{"formula": "HfCoNiSi₂", "sg": "#119", "case": "+2.4% biaxial strain in the (001) plane, other dimensions held", "xc": "DFT (PBEsol)", "N(E) within ~0.2 eV of EF [states/eV per atom]": 0.833, "elastic strain energy [meV/atom]": 18.18, "mean in-plane stress σ∥ (positive = tensile) [GPa]": 8.805}
{"formula": "rutile SnO₂", "sg": "#136", "case": "+1% biaxial strain in the (001) plane", "xc": "DFT-LDA", "remark": "doubtful", "elastic strain energy [meV/atom]": 2.019}
{"formula": "Ba₃CdP₂O", "sg": "#123", "case": "on the lattice of Ba3ZnP2O", "xc": "DFT (PBE)", "orientationally averaged effective hole mass (harmonic average) [m₀]": 0.308}
{"formula": "Cs₅Fe₃O₆", "sg": "#122", "xc": "PBE+U", "unit cell dimension a [Å]": 8.653, "lattice parameter c [Å]": 18.01}
{"formula": "AuBiCl4", "sg": "C2/m", "xc": "RPBE", "remark": "doubtful", "orientationally averaged effective hole mass (harmonic average) [m₀]": 2.013}
{"formula": "simple cubic Sb", "xc": "DFT (PBE)", "unit cell dimension a [Å]": 3.112, "ρ [g/cc]": 6.710, "average nearest-neighbour interatomic distance [Å]": 3.112, "shortest bond length from Sb to its first coordination sphere [Å]": 3.112, "maximum distance from Sb to its first-shell neighbors [Å]": 3.112, "experimental value": "a = 3.16 Å (diffraction); Sb (grey, R-3m): density 6.69 g/cm³"}
{"formula": "PbSb₂Nb₂O₉", "sg": "#139", "xc": "MACE-MPA-0+D3(BJ) (machine-learned potential)", "lowest ω_opt(Γ) (< 0 if imaginary) [cm^-1]": -126.1}
{"formula": "AgIn", "sg": "#123", "case": "+1% biaxial strain in the (100) plane", "xc": "DFT (PBEsol)", "lowest ω_opt(Γ) (< 0 if imaginary) [cm^-1]": 74.47}
{"formula": "K₂Zn₃P₂Br₂", "sg": "#46", "case": "+3% shear strain between [001] and [100]", "xc": "HSE06@PBE", "calculated direct band gap [eV]": 3.053}
{"formula": "Sn₅SiGe₆", "sg": "#157", "case": "+3% shear strain between [1-100] and [11-20]", "xc": "r2SCAN meta-GGA", "average nearest-neighbour interatomic distance [Å]": 2.541, "shortest bond length from Ge to its first coordination sphere [Å]": 2.413, "maximum distance from Ge to its first-shell neighbors [Å]": 2.692}
{"formula": "MgZn₂O₃", "sg": "#8", "case": "Cm order with 50% unlike pairs", "xc": "HSE06@PBE", "calculated direct band gap [eV]": 3.392, "experimental value": "MgZn2O3 (alloy, P63mc): band gap 3.99 eV (film, optical transmission)"}
{"formula": "BaGe", "sg": "#63", "xc": "PET-MAD-S 1.6 (machine-learned potential)", "average volume per atom [Å³ per atom]": 33.1, "experimental value": "volume 32.45 Å³/atom (diffraction)"}
{"formula": "ordered WS₀.₇₅Se₀.₅Te₀.₇₅", "sg": "#6", "case": "+1.5% biaxial strain in the (001) plane", "xc": "rev-vdW-DF2", "average volume per atom [Å³ per atom]": 23.2}
{"formula": "Pb₂ZrSnO₆", "sg": "#25", "xc": "SCAN", "calculated direct band gap [eV]": 2.654}
{"formula": "Ba₂ZrPbO₆", "sg": "#123", "case": "+1.5% biaxial strain in the (001) plane", "xc": "PET-OMAD-S+D3(BJ) (machine-learned potential)", "average volume per atom [Å³ per atom]": 15.2}
{"formula": "Ge₅Si₇", "sg": "#156", "xc": "GFN1-xTB (tight binding)", "remark": "without LO-TO splitting", "highest phonon wavenumber at q = 0 (without LO–TO splitting) [cm^-1]": 425}